* rhombohedral K<sub>4</sub>PbF<sub>6</sub> [R-3c], neutral Pb monovacancy (V<sub>Pb</sub>), calculated in a cell of 44 atoms: CAM-B3LYP (remark: doubtful) calculated maximum gap around the Fermi energy 5.208 eV
* triclinic Pb<sub>4</sub>Cd<sub>3</sub>S<sub>5</sub>Te<sub>2</sub> [P1]: DFT-HSE06 calculated maximum gap around the Fermi energy 1.244 eV, calculated energy separation between the highest filled and lowest empty states 1.244 eV
* CaMnF6 [Fm-3m]: WC calculated maximum gap around the Fermi energy 2.400 eV, calculated energy separation between the highest filled and lowest empty states 2.400 eV
* rhombohedral La<sub>2</sub>Y<sub>2</sub>Zr<sub>3</sub>O<sub>12</sub> [R-3]: optB88-vdW calculated maximum gap around the Fermi energy 4.232 eV, calculated energy separation between the highest filled and lowest empty states 4.232 eV
* monoclinic Sc<sub>2</sub>Ga<sub>2</sub>GeO<sub>8</sub> [C2/m]: B3PW91 calculated maximum gap around the Fermi energy 5.096 eV, calculated energy separation between the highest filled and lowest empty states 5.096 eV
* MgZn3S2Se2 [P3m1], neutral Se-on-S antisite (site 2 of 4), 64-atom cell: DFT-HSE06 calculated maximum gap around the Fermi energy 2.481 eV, calculated energy separation between the highest filled and lowest empty states 2.481 eV
* zincblende BP: DFT-HSE06 calculated maximum gap around the Fermi energy 1.975 eV, calculated energy separation between the highest filled and lowest empty states 1.975 eV; vs experiment: band gap 2.1 eV
* orthorhombic ZnV<sub>2</sub>O<sub>6</sub> [Amm2], neutral He at an interstitial site (He<sub>i</sub>), calculated in a cell of 36 atoms: EV93 calculated maximum gap around the Fermi energy 1.719 eV, calculated energy separation between the highest filled and lowest empty states 1.719 eV; vs experiment: undoped ZnV2O6 (C2/m): band gap 2.09 eV (powder, diffuse reflectance)